Computed values

TiV2NbO8 (Pm), +3% uniaxial strain along [001] by PBE+U -> magnetic moment 0.24 μB per atom
EuMg2Sb2 (europium magnesium antimonide) (P-3m1, trigonal) by PBE -> magnetic moment 1.40 μB per atom; vs lab value: saturation moment per atom 1.4 μB (trigonal CaAl2Si2-type, single crystal, in a saturating field, 1.8 K, isothermal magnetization up to 5.5 T)
Mn3AlC (manganese aluminum carbide) (Pm-3m, cubic) by PBE -> magnetic moment 0.78 μB per atom; vs lab value: saturation moment per atom 0.75 μB (cubic perovskite)
MnCoSb2As2 (Pm, monoclinic), shear strain of +3.6% between the [010] and [001] directions by PBE -> magnetic moment 0.34 μB per atom
MnPTe3, atomically thin sheet by rSCAN -> magnetic moment 0.52 μB per atom
WVSe4 (tungsten vanadium selenide) (P-6m2, hexagonal) by PBEsol -> magnetic moment 0.15 μB per atom
MnRu3 (P4/mmm), on the lattice of MnFe3 by PBEsol -> magnetic moment 0.53 μB per atom
Rb4MnO3 (P-1) by r2SCAN -> magnetic moment 0.00 μB per atom
Ca3CoGe5O14 (P321, trigonal) by PBE+U -> magnetic moment 0.13 μB per atom
rhodochrosite (MnCO3) (R-3c), +3% shear strain between [0001] and [11-20] by LDA (remark: not the ground state) -> magnetic moment 1.00 μB per atom
BaSrCoO3 (barium strontium cobalt oxide) (Imm2, orthorhombic), under an applied pressure of 3 GPa by PBE -> magnetic moment 0.25 μB per atom
Ba2TiRuO6 (barium titanium ruthenium oxide) (P4/mmm, tetragonal) by PBE -> magnetic moment 0.04 μB per atom